First-principles data

LaCrCl6 (space group Fm-3m, #225) was studied in r2SCAN+rVV10, where its cell volume per atom equals 33.1 Å3/atom.
Cs3TlK4S4 (space group Pm, #6) was studied in DFT (PBEsol), where its cell volume per atom equals 32.9 Å3/atom.
Within PET-OMat-S (machine-learned potential), Ta2Cu3Ga (space group P2/m, #10) is found to have a cell volume per atom of 14.7 Å3/atom.
Co2B (dicobalt boride) (space group I4/mcm, #140) was studied in MACE-MPA-0 (machine-learned potential), where its cell volume per atom equals 8.6 Å3/atom. In experiments on it, the volume is 8.85 Å³/atom (diffraction).
Within DFT (PBEsol), MgZnSSe (space group Cm, #8) is found to have a cell volume per atom of 22.5 Å3/atom.
Within DFT (PBEsol), In3TeSeS2 (space group P-1) is found to have a cell volume per atom of 24.5 Å3/atom.
HfTiIr2Ni4Ge4 (space group I4mm, #107) was studied in DFT (r2SCAN), where its cell volume per atom equals 13.9 Å3/atom.
Within PET-OMat-S (machine-learned potential), CuBSSe (space group I212121, #24) is found to have a cell volume per atom of 15.6 Å3/atom.
Within DFT (r2SCAN), WAs2 (tungsten diarsenide) (space group C2/m, #12) is found to have a cell volume per atom of 17.0 Å3/atom.
Within DFT (r2SCAN), Cu6AuSn (space group P-6m2, #187) is found to have a cell volume per atom of 13.5 Å3/atom.
Within DFT (r2SCAN), La2PtAs2 (space group P63/mmc, #194) is found to have a cell volume per atom of 25.4 Å3/atom.
Fe2GeO5 (space group Cmcm, #63) was studied in rigid-ion Morse (force field), where its cell volume per atom equals 10.6 Å3/atom.
Zn2GeSe4 (space group I-42d, #122) was studied in PET-OMAD-S (machine-learned potential), where its cell volume per atom equals 23.2 Å3/atom.
Within EAM (force field), FeCo5Ni2 (space group I4/mmm) is found to have a cell volume per atom of 11.1 Å3/atom.
Within r2SCAN+SOC, La10ZnAgPb6 (space group P-31m, #162) is found to have a cell volume per atom of 32.3 Å3/atom.
Within DFT (PBEsol), Zn2NBr (space group Pna21, #33) is found to have a cell volume per atom of 17.5 Å3/atom.
Within hybrid DFT (HSE06), ordered In0.8Al0.2N (space group I-4m2, #119) is found to have a cell volume per atom of 14.3 Å3/atom.
Mg3La3PdAu2 (space group P-62m, #189) was studied in MACE-MPA-0 (machine-learned potential), where its cell volume per atom equals 25.3 Å3/atom.
Within hybrid DFT (HSE06), Ba3SrMg2S4Br4 (space group Amm2, #38) is found to have a cell volume per atom of 28.8 Å3/atom.
Within DFT (PBEsol), Ni4AgS8 (space group F-43m, #216) is found to have a cell volume per atom of 16.9 Å3/atom.
Within PET-OMAD-S+D3(BJ) (machine-learned potential), Bi4Te4SeS (space group P2/m, #10) is found to have a cell volume per atom of 29.3 Å3/atom.
Within DFT (r2SCAN), Sr3PtGa3Ge2 (space group P-62m) is found to have a cell volume per atom of 22.8 Å3/atom.
Within DFT (PBEsol), PdNi2Zn3 (space group P4/mmm, #123) is found to have a cell volume per atom of 12.2 Å3/atom.
MgLa3Zn4 (space group R-3m, #166) was studied in DFT (PBEsol), where its cell volume per atom equals 23.5 Å3/atom.